Q: What does r2SCAN give for Mo4Pt3Cu (space group Cmm2, no. 35) (in the unit cell of Mo4Pt3Ag)?
A: The electron-phonon coupling constant λ is 0.514 and the electrons' mean free path at 300 K is 4.476 nm.

Task: estimate the r2SCAN result for CsK2In2I5 (space group C2/m, no. 12).
Answer: volume 46.6 Å³/atom

Task: estimate the PET-MAD-S 1.6+D3(BJ) (machine-learned potential) result for Zn2GeSeS3 (space group Cm, no. 8).
Answer: lowest optical phonon at the zone centre (negative if imaginary) 92.53 cm⁻¹

Q: What does PBEsol give for η-Ti3N2 (pressurized to 15 GPa)?
A: The lowest optical phonon at the zone centre (negative if imaginary) is 142.1 cm⁻¹.

Task: estimate the PET-MAD-S 1.6 (machine-learned potential) result for ScIn2S4Br (space group C2/m, no. 12) (in the unit cell of ScBi2S4Br) (remark: without LO-TO splitting).
Answer: top optical phonon 291 cm-1

Task: estimate the MACE-MPA-0 (machine-learned potential) result for NaSr2AcTe4 (space group P2/m).
Answer: energy of formation -1.58 eV/atom

Q: What does AM05 give for LaInSi2 (space group P-3m1)?
A: The calculated band gap is 0.00 eV.

Task: estimate the MACE-MPA-0 (machine-learned potential) result for Ag3CuAl4 (space group P4/mmm, no. 123).
Answer: volume 15.9 Å³/atom

Task: estimate the r2SCAN result for InAl2P3 (space group Imm2, no. 44) (pressurized to 4 GPa) (remark: without LO-TO splitting).
Answer: top optical phonon 472 cm-1

Q: What does r2SCAN give for MAX-phase Zr2InN (remark: without LO-TO splitting)?
A: The top optical phonon is 505 cm-1.

Q: What does PET-OMat-S (machine-learned potential) give for Ta2W2Cu (space group I4/mmm, no. 139)?
A: The elastic constant C44 is 87.38 GPa, the Poisson's ratio (Hill average) is 0.355, the longitudinal speed of sound in a polycrystal is 4.428 km/s, the transverse speed of sound in a polycrystal is 2.097 km/s and the elastic Debye temperature is 277.6 K.

Task: estimate the HSE06 result for Ti2Sn (space group I4/mmm).
Answer: lowest optical phonon at the zone centre (negative if imaginary) 192.5 cm⁻¹

Q: What does BEEF-vdW give for CuInAl2Ga2O8 (space group Imm2, no. 44) (remark: doubtful: it includes the strain energy of another functional's geometry)?
A: The energy of mixing from CuInAl4O8 and CuInGa4O8 in the F-43m structure is 4.301 meV/atom.

Q: What does PET-OMAD-S (machine-learned potential) give for CsSiH3 (space group P21/m, no. 11) (remark: without LO-TO splitting)?
A: The top optical phonon is 1864 cm-1.

Task: estimate the WC result for CsCl-type RuSi (ε = -3.6% along [111], all other strain components zero).
Answer: density of states within about 0.2 eV of the Fermi level 0.095 states/eV per atom

Task: estimate the r2SCAN result for Al3P2As (space group P3m1, no. 156).
Answer: lattice constant a 3.917 Å, lattice constant c 9.596 Å, density 2.837 g/cm³, mean distance to the nearest neighbour 2.382 Å, shortest distance from Al to its first shell of neighbours 2.369 Å and longest distance from Al to its first shell of neighbours 2.453 Å

Q: What does PBEsol give for InSnSb (space group F-43m, no. 216)?
A: The energy of formation is 0.15 eV/atom.

Task: estimate the vdW-DF3-opt2 result for Zr3Si3N8 (space group R-3m).
Answer: calculated smallest direct gap 1.522 eV

Task: estimate the CHGNet 0.3.0 (machine-learned potential) result for CaAlGa3O7 (space group P1, no. 1) (uniaxial [010] strain of +2%) (remark: without LO-TO splitting).
Answer: top optical phonon 796 cm-1

Q: What does TPSS give for Ca2PtIn (space group P4/mmm, no. 123)?
A: The density of states within about 0.2 eV of the Fermi level is 0.497 states/eV per atom.

Q: What does r2SCAN give for VInSbF6 (space group P3, no. 143) (remark: without LO-TO splitting)?
A: The top optical phonon is 481 cm-1.

Q: What does PBEsol give for Ta3Sn2PbSe6 (space group P-62m, no. 189)?
A: The density of states within about 0.4 eV of the Fermi level is 0.413 states/eV per atom, the highest zone-centre vibration of the computed cell is 280.4 cm⁻¹ and the energy of mixing from TaSnSe2 and TaPbSe2 in the P-6m2 structure is 2.134 meV/atom.

Task: estimate the LDA result for MoVSi2 (space group P2/m) (remark: doubtful: it includes the strain energy of another functional's geometry).
Answer: energy of formation -0.24 eV/atom

Task: estimate the r2SCAN result for orthorhombic LaInO3 (ε = -2.25% along [100], all other strain components zero).
Answer: static permittivity 23.6
In experiments on unstrained LaInO3 (orthorhombic perovskite, Pnma), the static permittivity is 23.7 (single crystal).

Task: estimate the HSE06 result for Sc2HfN (space group Immm) (+2.4% biaxial strain in the (001) plane).
Answer: calculated band gap 0.00 eV

Q: What does HSE06 give for NaAg3SnSe4 (space group P-43m)?
A: The calculated smallest direct gap is 1.265 eV.

Q: What does PBEsol give for FeNi2Te4 (space group C2/m) (at 5 GPa) (remark: without LO-TO splitting)?
A: The top optical phonon is 236 cm-1.

Q: What does OFR2 give for TaNb3Ti2C3 (space group P3m1)?
A: The density of states within about 0.2 eV of the Fermi level is 0.792 states/eV per atom.

Q: What does r2SCAN give for AgScS2 (space group P3m1, no. 156)?
A: The bulk modulus is 74 GPa.

Task: estimate the PBEsol result for CoFeB2 (space group Amm2, no. 38).
Answer: lowest optical phonon at the zone centre (negative if imaginary) 208.8 cm⁻¹

Task: estimate the PBEsol result for Sr4GeTeI2 (space group P2/m) (+3% uniaxial strain along [100], other dimensions held) (remark: without LO-TO splitting).
Answer: top optical phonon 158 cm-1

Task: estimate the PBEsol result for AgGa3As2Se2 (space group P-4m2, no. 115).
Answer: energy of formation -0.35 eV/atom